monoclinic LS2 (#3), B_Si defect, 1 of 8 replaced by r2SCAN → net magnetic moment of the simulation cell (spin only) 1 μ_B, maximum local spin moment 0.563 μ_B
Na2AuSb (Cmcm) by PBE → cell parameter a 9.375 angstrom, unit-cell edge length b 7.513 angstrom, length of lattice vector c 6.004 angstrom, ρ_calc 5.728 g/cc, ⟨d_NN⟩ 2.931 angstrom, Sb–neighbour distance averaged over the 2 closest atoms 2.695 angstrom [observed: a = 9.279 Å (on the paper's own axes)]
orthorhombic Ge2SSe (#26), sheet, number of layers: 1 by rev-vdW-DF2 → calculated E_g (direct) 1.389 eV [observed: bulk Ge2SSe (alloy, Pnma): smallest direct gap = 1.38 eV (polarised absorption and photoreflectance)]
phase III anhydrous sodium sulfate, V_Na⁰ defect (6-fold site), 28 atoms per supercell by RPBE → net magnetic moment of the simulation cell (spin only) 1 μ_B, maximum local spin moment 0.134 μ_B
hexagonal zirconium(III) chloride (#193), ε_biaxial = +1.6%, strain plane (0001) by r²SCAN+rVV10 (remark: doubtful: the k-points may have missed a band edge, or a crossing of bands) → electronic density of states near the Fermi level (within about 0.4 eV) 0.281 states/eV per atom
Fe2Co3 (C2/m), (001) surface, 4.0 Å film by PBEsol → electron work function 4.41 eV
(110)-oriented zinc-blende aluminium phosphide surface, 15.5 Å slab by HSE06@PBE → EA 4.27 eV
monoclinic S4SnZr (#10), sheet, 3-layer by LDA → calculated E_gap 0.00 eV
monoclinic AsCu6PS8 (#6) by r2SCAN (remark: doubtful: it includes the strain energy of another functional's geometry) → mixing energy relative to Cu3PS4 and Cu3AsS4 in the Pmn21 structure 1.741 meV per atom
trigonal MoS2Te2W (#156) by rev-vdW-DF2 → cell parameter a 3.348 angstrom, length of lattice vector c 13.10 angstrom
tetragonal Ba2NbO6Zr (#123) by PBEsol → cell parameter a 4.135 angstrom, length of lattice vector c 8.282 angstrom
monoclinic GeO8Si2Sn (#5) by PBE+D3(BJ) (remark: doubtful: it includes the strain energy of another functional's geometry) → mixing energy relative to SnSiO4 and GeSiO4 in the C2221 structure 0.040 meV per atom
hexagonal titanium(II) sulfide (#187), Hf_Ti defect, 1 of 18 replaced by PBE → electronic density of states near the Fermi level (within about 0.4 eV) 0.339 states/eV per atom
monoclinic GeSiTi (#15) by PBE → cell parameter a 4.934 angstrom, unit-cell edge length b 8.469 angstrom, length of lattice vector c 4.996 angstrom, ρ_calc 5.428 g/cc, ⟨d_NN⟩ 2.589 angstrom, β (conventional cell) 119.4 deg
WN2 (P63/mmc), (11-20) surface, 7.3 Å film by PBE → ⟨d_NN⟩ 1.589 angstrom, film thickness measured between the outermost atomic centers 5.813 angstrom, shortest interatomic distance 1.330 angstrom
tetragonal NbSe16Ta2V (#97) by r2SCAN (remark: doubtful: it includes the strain energy of another functional's geometry) → mixing energy relative to TaNbSe8 and TaVSe8 in the P422 structure -11.31 meV per atom
monoclinic As3P (#8) by rSCAN (remark: doubtful: it includes the strain energy of another functional's geometry) → mixing energy relative to P and As in the Cmce structure 27.63 meV per atom
AlSb (F-43m), (110) surface, 17.4 Å film by PBEsol → calculated E_gap 0.57 eV [observed: bulk AlSb (sphalerite, F-43m): band gap = 1.6 eV (298 K)]
tetragonal tungsten digermanide (#139), Al_Ge defect, 1 of 18 replaced by PBE → electronic density of states near the Fermi level (within about 0.4 eV) 0.287 states/eV per atom
triclinic CuF8Na4Pd (#2) by vdW-DF-C09 (remark: doubtful: the cell and its end members may not have kept one structure) → mixing energy relative to Na2CuF4 and Na2PdF4 in the P21/c structure 12.69 meV per atom
(010)-oriented orthorhombic Mo2Si10W3 surface (#69), 7.9 Å slab by AM05 (remark: doubtful: it includes the strain energy of another functional's geometry) → γ_surf 2.67 J/m2
(001)-oriented pyrite-type stannic oxide surface, 5.2 Å slab by PBE → EA 6.27 eV [observed: SnO2 (P42/mnm): electron affinity = 4.45 eV]
SiC3O8 (C2) by PBEsol → ρ_calc 3.079 g/cc, ⟨d_NN⟩ 1.390 angstrom, cell parameter a 5.929 angstrom, unit-cell edge length b 5.904 angstrom, length of lattice vector c 5.921 angstrom, β (conventional cell) 90.32 deg
(010)-oriented orthorhombic AlAs3GaIn surface (#44), 8.2 Å slab by PBE0@PBE → EA 3.39 eV